Computed values

With r2SCAN meta-GGA, we obtain for Sc3Ag2Cu (P-3m1) a calculated density of 6.037 g/cc, a ⟨d_NN⟩ of 2.866 Å, a lattice parameter a of 4.753 Å, a length of lattice vector c of 11.64 Å and a mean distance between the Ag site and its first-shell neighbors of 3.044 Å.

With r2SCAN meta-GGA, we obtain for Zn3S2Se (P63mc) (pressure: 8 GPa) a calculated smallest direct gap of 2.623 eV.

Calculations on RaMgSbH (P3m1) (on the lattice of RaMgAsH) with r2SCAN meta-GGA yield a Debye temperature Θ_D from the average sound velocity of 251.7 K.

With rev-vdW-DF2, we obtain for Sb3Ga3N5As (P3m1) (biaxial ε_∥ = -0.5%, (0001) plane) a mean density of states in a window of roughly ±0.4 eV centred on E_F of 0.253 states/eV per atom, a strain-induced change in total energy of 0.642 meV/atom and an avg. in-plane stress (+ = tension) of -1.146 GPa.

Calculations on silver dicyanamide (Pnma) with DFT (PBEsol) (remark: doubtful) yield a directional harmonic mean hole mass ⟨1/m_h*⟩⁻¹ of 1.199 mₑ.

Calculations on Ti3Te (Pm-3n) with PET-MAD-S 1.6 (machine-learned potential) yield a formation energy of -0.47 eV atom⁻¹.

With PET-OMAD-S (machine-learned potential), we obtain for La4Ir3Ga (Pmm2) (pressure: 3 GPa) (remark: doubtful: it relaxed to a cell whose proportions differ from the given one's by over 8%) an atomic volume of 23.4 Å^3/atom.

With SCAN, we obtain for SrPb2Te3 (P-3m1) a m_e* of 0.19 mₑ.

With PBEsol+D3(BJ)-ATM+SOC, we obtain for Sb2InSn (P4/mmm) (-3% biaxial strain in the (001) plane) (remark: doubtful: the k-mesh, or the interpolation on it, may be too coarse) a mean density of states in a window of roughly ±0.2 eV centred on E_F of 0.450 states/eV per atom and an average electron speed at the Fermi level of 9.509 10⁵ m/s.

Calculations on HfZrPdS6 (P1) with r2SCAN meta-GGA (remark: doubtful) yield a directional harmonic mean hole mass ⟨1/m_h*⟩⁻¹ of 1.319 mₑ.

As measured, Mo0.5W0.5C (alloy, P-6m2) has a bulk modulus of 399.9 GPa (in situ high-pressure XRD). With HSEsol, we obtain for ordered Mo0.5W0.5C (P-6m2) (fixed NbMoC2 cell) a bulk modulus B_0 of 345 GPa.

As measured, EuSe2 (tetragonal, I4/mcm) has a saturation moment per atom of 2.333 μB (single crystal, in a saturating field, 2 K, isothermal magnetisation). Calculations on EuSe2 (P4/nmm) with PBEsol+SOC yield a magnetization M of 2.10 Bohr magnetons per atom.